cubic BaZrO3 (space group Pm-3m) | r2SCANh (remark: the highest polar mode's) | ω_TO(Γ): 501 cm⁻¹
Os₂Si₃ (osmium sesquisilicide) (space group Pbcn, #60) | DFT-PBEsol | atomic volume: 14 A^3/atom [observed: volume = 13.74 Å³/atom (diffraction)]
AgGaTe₂ (silver gallium telluride) (space group I4̄2d, #122), structure relaxed with r2SCAN+rVV10 | r2SCAN+rVV10 with independent particles and G0W0's gap (remark: at long wavelengths) | n: 2.98 | double refraction: 0.00544 [observed: refractive index = 3 (infrared refractive index), size of the birefringence = 0.017 (at 15000 nm)]
In₄Se₃ (tetraindium triselenide) (space group Pnnm, #58) | LAK | E_form: -0.6 eV/atom
CaB₄O₇ (calcium tetraborate) (space group P2₁/c, #14) | r2SCAN+D3 | calculated band-gap energy: 6.5 eV
wurtz-stannite MgCu₂SiS₄ | SCAN | unit-cell parameter a: 7.530 Å | b lattice parameter: 6.382 Å | cell parameter along the c axis: 6.157 Å [observed: a = 7.563, b = 6.448, c = 6.179 Å (293 K, diffraction, on the paper's own axes)]
rock-salt quicklime (space group Fm3̄m, #225) | DFT-r2SCAN (remark: without LO-TO splitting) | highest Γ-point phonon frequency: 284 cm⁻¹ [observed: highest zone-centre phonon = 295 cm⁻¹ (infrared dielectric response)]
β-iron(II) sulfate | DFT-PBE | m_spin(Fe): 3.31 μ_B [observed: FeSO4 (CrVO4 type, Cmcm): ordered moment = 4.1 μB (for Fe)]
CuCrO₂ (cuprous chromite) (space group R3̄m, #166) | vdW-DF-cx (remark: in its own antiferromagnetic order) | net magnetization: 0.0 μB per atom
PtSe2 (space group P-3m1) | HSE06+D3 (remark: the same as without the splitting, since it is a metal in HSE06+D3) | frequency of the highest optical mode at Γ with LO–TO splitting: 241 cm⁻¹
Fe₂As (diiron arsenide) (space group P4/nmm, #129) | rev-vdW-DF2 | atomic volume: 13 A^3/atom [observed: volume = 13.10 Å³/atom (diffraction)]
L12 scandium trialuminide | vdW-DF-cx | unit-cell parameter a: 4.085 Å [observed: a = 4.1 Å (Cu3Au type)]
Mo₃Zn₂O₈ (space group P6₃mc, #186) | HSEsol | unit-cell parameter a: 5.701 Å | cell parameter along the c axis: 9.863 Å [observed: a = 5.775, c = 9.915 Å (hexagonal)]
Rb2AgVS4 (space group Fddd) | optB88-vdW | atomic volume: 28 A^3/atom [observed: volume = 28.16 Å³/atom (diffraction)]
trigonal cesium antimony chloride (space group P321, #150), structure relaxed with r2SCAN+rVV10 | DFT-HSE06 | calculated smallest direct gap: 2.99 eV [observed: Cs3Sb2Cl9 (orthorhombic beta phase, Pnma): optical gap = 2.98 eV (UV-vis diffuse reflectance)]
alpha-V2O5 (space group Pmmn) | PBE+U | atomic volume: 14 A^3/atom [observed: volume = 12.80 Å³/atom (292 K, diffraction)]
chromium aluminum carbide MAX phase (space group P6₃/mmc, #194) | LAK | E_form: 0.0 eV/atom
Sr₂V₃O₁₈Se₅ (space group Pnma, #62) | PBE0 | E_form: -1.8 eV/atom
1T-tin(IV) selenide (space group P3̄m1, #164) | DFT (LDA) | E_form: -0.3 eV/atom [observed: formation enthalpy = -120 kJ/mol, or -0.43 eV/atom (298 K, thermochemical tables)]
tetragonal barium peroxide (space group I4/mmm, #139) | revPBE | atomic volume: 18 A^3/atom [observed: volume = 16.33 Å³/atom (diffraction)]
Ag₃Ba₄Ge₂₀ (space group Pm3̄n, #223) | r2SCAN+D3 | atomic volume: 23 A^3/atom [observed: volume = 23.59 Å³/atom (diffraction)]
defect chalcopyrite HgIn2Te4 (space group I-4) | revPBE | E_form: -0.3 eV/atom
FeB-type PtY (space group Pnma, #62) | DFT-HSE06 | atomic volume: 22 A^3/atom
pyrite-type MnSe2 (space group Pa-3) | r2SCAN+D3 (remark: D3 may have made this false) | m_spin(Mn): 4.31 μ_B [observed: ordered moment = 5 μB (cubic, for Mn, 4.2 K)]